PBEsol gives Ta4Ge3C in P-43m a softest optical mode frequency at q = 0 (negative if unstable) of -69.36 1/cm. r2SCAN gives Ga2AsCl in Pmn2_1 (+2% (001) biaxial strain) a softest optical mode frequency at q = 0 (negative if unstable) of 43.61 1/cm. When HInO2 (Pa-3) is measured, a = 5.315 Å (powder, X-ray diffraction). When HInO2 (Pmn21) is measured, the density is 6.25 g/cm³ (X-ray density). PBEsol gives pyrite-type HInO2 a lattice parameter a of 5.325 Å, a theoretical density of 6.502 g/cm³ and an average nearest-neighbor distance ⟨dNN⟩ of 1.458 Å. HSE03 predicts that calcite-type FeBO3 (FM state) has a computed Eg of 2.34 eV. LDA predicts that CoCu in P-6m2 (-2.4% (11-20) biaxial strain, out-of-plane dimension fixed) has a computed Eg of 0.00 eV. PBE gives Fe5Co in P-3m1 (-0.8% (0001) biaxial strain) a mean atomic volume of 10.8 Å³ per atom. PBE+D3(BJ) predicts that ordered WS1.75Te0.25 in P3m1 (+3% strain along [11-20], no Poisson relaxation) has an average nearest-neighbor distance ⟨dNN⟩ of 2.434 Å, a shortest W–neighbor distance in the first coordination shell of 2.398 Å and a longest center-to-vertex distance in the W coordination polyhedron of 2.715 Å. r2SCAN+D3(BJ) gives AlB2P3 in P-3m1 a mean atomic volume of 16.0 Å³ per atom. PBE+D3 gives LaBi3 in Pm-3m a mean atomic volume of 30.5 Å³ per atom. r2SCAN predicts that MoCo2 in Fd-3m has a density of states within about 0.2 eV of the Fermi energy of 0.945 states/eV per atom, a spin polarization near the Fermi level of -28.29 % and a largest single-site spin moment (m_max) of 1.945 μ_B. HSE06@PBE predicts that a sheet of Sn2NBr (-0.8% uniaxial strain in its plane, at right angles to a shortest lattice vector) has a CBM depth below vacuum of 4.59 eV. mBJ gives CdAlGaS4 in I-4 (-3% biaxial strain in the (110) plane, other dimensions held) a mh* (harmonic average over directions) of 0.629 m₀.